NbN in Fm-3m
functional: DFT-PBE
volume: 11 Å³/atom
lab value: volume 10.57 Å³/atom (diffraction)

CCOC in I4/mmm, #139, under biaxial strain of +2.4% in the (001) plane
functional: DFT-PBEsol
volume: 16 Å³/atom
lab value: unstrained Ca2CuO2Cl2 (I4/mmm): volume 15.99 Å³/atom (diffraction)

fluorite titanium(IV) oxide in Fm-3m, #225, at 7.5 gigapascals
functional: DFT-PBEsol
volume: 9 Å³/atom
lab value: TiO2 (P42/mnm) at ambient pressure: volume 10.41 Å³/atom (diffraction)

CaFe2P2 in I4/mmm
functional: PET-OMat-S (machine-learned potential)
volume: 14 Å³/atom
lab value: volume 14.84 Å³/atom (diffraction)

Sn2Pt2S7Se in P3m1, #156, under biaxial strain of -2.25% in the (0001) plane
functional: PET-OMAD-S+D3(BJ) (machine-learned potential)
remark: doubtful: it relaxed to a cell whose proportions differ from the given one's by over 8%
volume: 18 Å³/atom

Ga2PSb in P-4m2, +0.5% biaxial strain in the (001) plane
functional: PBE+D4
volume: 24 Å³/atom

rock-salt strontium monotelluride in Fm-3m, #225
functional: DFT (LDA)
volume: 35 Å³/atom

intermetallic La2ScNb in Pmm2, #25
functional: vdW-DF-cx
volume: 26 Å³/atom